La4MnOSe6 (P63mc): calculated and measured properties

Lattice constant c. Calculations give 7.111 Å with r2SCAN and 7.006 Å with PBEsol. In the lab it is 7.072 Å (153 K, X-ray diffraction).

Volume. Calculations give 24.72 Å³/atom with r2SCAN. Experiment gives 24.31 Å³/atom (diffraction).

Lattice constant a. Calculations give 9.808 Å with r2SCAN and 9.655 Å with PBEsol. Measurements give 9.76 Å (diffraction).